DFT results

DFT (r2SCAN) run on La2Ru2Ga2C (space group C2/m) finished: length of lattice vector a = 11.51 Å, unit-cell edge length b = 4.275 Å, unit cell dimension c = 7.438 Å, mass density = 7.493 g/cm3, avg. NN distance rNN = 2.312 Å, conventional unit-cell parameter β = 130.1 °
DFT-PBEsol run on CuInHf2O6 (space group No. 146), neutral vacant hafnium site (site 1 of 2), 40-site supercell (remark: doubtful: a missing or small moment may come from starting with too little spin, or none) finished: net spin magnetic moment per cell = 0.000 μB, largest single-site spin moment (m_max) = 0.000 μB
hybrid DFT (HSE06) run on Fe2NiTe2, Co substituting for Fe in a sheet, 1 in 8 (remark: doubtful: it includes the strain energy of another functional's geometry) finished: substitutional energy = -0.04 eV
DFT (r2SCAN) run on tetragonal SrTiO3, titanium-site tellurium, 1 of 8 replaced finished: calculated largest Eg near the Fermi energy = 1.093 eV, calculated electronic gap between occupied and empty levels = 0.251 eV; vs experiment: undoped SrTiO3 (I4/mcm): band gap 3.2 eV (single crystal, 4.2 K, spectroscopic ellipsometry)
hybrid DFT (HSE06) run on Ir2CoZn (space group No. 119) finished: calculated E_gap = 0.00 eV
DFT-PBEsol run on TiRuFeAl (space group F-43m), Cu substituting for Ru, 1 in 8 finished: substitutional energy = 0.70 eV
DFT (r2SCAN) run on ScIr2Ga4 (space group R-3m), (0001) surface, 13.8 Å film finished: E_vac − EF = 4.22 eV
MACE-MPA-0 (machine-learned potential) run on Al5P2Sb3 (space group No. 160), neutral vacant phosphorus site (site 1 of 2), 70-atom simulation cell, with respect to the elemental phases finished: defect formation enthalpy ΔHf = 2.67 eV
hybrid DFT (HSE06) run on CaNiSi2, thin (11-20)-oriented layer, thickness ≈ 8 Å, indices referred to the ordered cell finished: E_vac − EF = 4.03 eV
r²SCAN+SOC run on Ca2ScPd4Ge3 (space group No. 115), neutral antisite germanium on the palladium sublattice (site 1 of 3), 30-atom simulation cell, with respect to the elemental phases (remark: doubtful: it includes the strain energy of another functional's geometry) finished: defect formation enthalpy ΔHf = 1.11 eV
DFT (LDA) run on ZrFe2Si (space group Fm-3m), neutral Zr vacancy, 32-atom cell finished: calculated electronic gap between occupied and empty levels = 0.000 eV
TASK run on Fe2Pd3Au(110) slab (space group No. 123), 7.7 Å slab (remark: doubtful) finished: spin polarisation near the Fermi level = -57.88 %
MACE-MPA-0 (machine-learned potential) run on Nb2PtSi2 (space group No. 12), neutral vacant silicon site (next to 7 Nb, 1 Pt and 1 Si), 30-atom simulation cell, with respect to the elemental phases finished: defect formation enthalpy ΔHf = 1.60 eV
DFT (r2SCAN) run on Au2Cu3Al2, (001) film, about 13 Å thick (on the ordered crystal's own axes), with Si for the outermost Al finished: density of electronic states g(E) within roughly 0.2 eV on either side of the Fermi level = 0.396 states/eV per atom
PET-MAD-S 1.6 (machine-learned potential) run on Ti2GaC MAX phase, titanium-site bismuth, 1 of 16 replaced finished: substitutional energy = 5.19 eV
DFT-PBEsol run on SiSn (space group No. 69) finished: density of electronic states g(E) within roughly 0.4 eV on either side of the Fermi level = 0.159 states/eV per atom